* TlAgSe2 in P-31m: OFR2 magnetic moment 0.0 μB per atom
* calcium iridate in Cmcm: vdW-DF-cx (remark: in its own antiferromagnetic order) magnetic moment 0.0 μB per atom; vs experiment: saturation moment per atom = 0.008 μB (polycrystal, 5 K, SQUID magnetometry)